First-principles data

With PBEsol, we obtain for Mg2AsCl [P3m1] a computed bandgap energy of 1.2 eV.
Calculations on NiCoFe2 [P4/mmm] (+1% (001) biaxial strain, out-of-plane dimension fixed) with PW91 yield a net magnetic moment μ of 1.9 μB per atom.
Calculations on CrMoW2N4 [P-3m1] with MACE-MPA-0 (machine-learned potential) yield a K0 of 409 GPa.
With PBEsol, we obtain for InP (+2% (001) biaxial strain, out-of-plane dimension fixed) (remark: without LO-TO splitting) a highest optical phonon frequency at Γ of 284 cm-1. When unstrained InP (zinc blende, F-43m) is measured, the highest zone-centre phonon is 302 cm⁻¹ (confocal micro-Raman).
With WC, we obtain for MnRb2Te2 [Ibam] (under an applied pressure of 8 GPa) a max. atomic spin moment ms of 4.056 μB.
With PET-OMat-S (machine-learned potential), we obtain for AlGaPSb [Pmm2] a VRH shear modulus G of 35.59 GPa, a VRH Young's modulus of 88.88 GPa, a Poisson's ratio (Voigt–Reuss–Hill average) of 0.249, a hardness (Vickers, empirical estimate) of 5.374 GPa, a speed of sound (longitudinal, polycrystalline) of 5.090 km s⁻¹ and a transverse elastic wave velocity in the polycrystal of 2.944 km s⁻¹.
With HSE06@PBE, we obtain for HCl [I4mm] (under an applied pressure of 4 GPa) a computed lowest direct band-gap energy E_dir of 6.804 eV.
Calculations on Ga3Te2S [P-3m1] (P3m1 chemical order, 17% hetero-pairs) with r2SCAN yield a density ρ of 6.036 g cm⁻³, a mean distance to the closest neighbouring atom of 2.764 Å, a lattice parameter a of 4.015 Å and a length of lattice vector c of 19.56 Å.